DFT results

formula & symmetry & case & expt. & functional & remark & result \\
\hline
SrCdDySbO6 & F-43m & - & - & PBE & - & near-Fermi-level density of states (DOS, window half-width ≈ 0.2 eV) 0.547 states/eV per atom; electron spin polarization in an energy window around EF -91.28 %; maximum site-projected spin moment 4.953 Bohr magnetons \\
CCr₂Mo₄N₅ & P3m1, No. 156 & -1.2% biaxial strain in the (0001) plane & - & PBEsol & - & out-of-plane strain normal to (0001) 0.724 % \\
CeLaSb₂Te₂ & P4mm, No. 99 & -1% uniaxial strain along [100] & - & PBEsol & - & lattice parameter c 9.270 Å; density ρ 7.439 g/cm^3; mean nearest-neighbour distance 3.144 Å; distance from cerium to the closest atom in its first coordination shell 3.169 Å; d_max from Ce to its first coordination shell 3.308 Å; strain averaged over the two transverse directions 0.328 % \\
Li₂N₂Sn & P3̄m1, No. 164 & +1.5% uniaxial strain along [0001], other dimensions held & - & TPSS & - & E(ε) − E(0) 1.173 meV per atom; applied uniaxial stress (σ > 0 for tension) 2.444 GPa \\
Al₂Cu & P3̄m1, No. 164 & +3% biaxial strain in the (11-20) plane & - & LDA & - & near-Fermi-level density of states (DOS, window half-width ≈ 0.2 eV) 0.255 states/eV per atom; avg. Fermi velocity vF 10.41 10⁵ m/s \\
Zn2GaIn3O8 & R-3m & - & - & WC & - & V/N 12.3 Å³ per atom \\
Hf₃MoN₆Ti₂ & Pm, No. 6 & -2.4% biaxial strain in the (010) plane & - & r2SCAN & - & V/N 10.3 Å³ per atom \\
GaInO₃ & Cm, No. 8 & +2% uniaxial strain along [010], other dimensions held & - & r2SCAN & doubtful: it includes the strain energy of another functional's geometry & E(ε) − E(0) 4.810 meV per atom \\
SZr & P4/nmm, No. 129 & -1% biaxial strain in the (100) plane & unstrained SZr (P4/nmm): volume 19.88 Å³/atom (diffraction) & PBE & - & V/N 17.8 Å³ per atom \\
L12 FePd₃ & - & - & - & PBEsol & - & V/N 14.0 Å³ per atom \\
ordered CsBaCl₁.₅Br₁.₅ & Pmm2, No. 25 & on the lattice of Cs2Pb2Cl3Br3 & - & r2SCAN & - & mean nearest-neighbour distance 3.063 Å; average of the 6 shortest interatomic distances from the Ba site 2.972 Å \\
wurtzite AsGa & - & - & AsGa (phase not stated): band gap 1.43 eV (E0 gap) & GW (G0W0@PBEsol) & - & calculated bandgap energy 1.25 eV \\
K2RuMoO6 & P4/mmm & - & - & PET-OMat-S (machine-learned potential) & - & elastic modulus C44 88.13 GPa; isotropic Poisson ratio (VRH) 0.239; longitudinal sound velocity vl (polycrystalline) 7.616 km s⁻¹; vt (polycrystal) 4.460 km s⁻¹; Debye temperature ΘD from the average sound velocity 638.8 K \\
NbO₆Pb₂Zr & Fm3̄m, No. 225 & +2.25% shear strain between [110] and [001] & - & PBE & - & calculated bandgap energy 0.00 eV \\
ordered KSn₀.₅Ge₀.₅Cl₃ & Pm, No. 6 & -0.75% biaxial strain in the (100) plane & - & HSE06@PBE & - & calculated lowest direct band-gap energy E_dir 3.980 eV \\
NbS₄V & Cmmm, No. 65 & at 2 GPa & - & PET-OMat-S (machine-learned potential) & - & V/N 18.9 Å³ per atom \\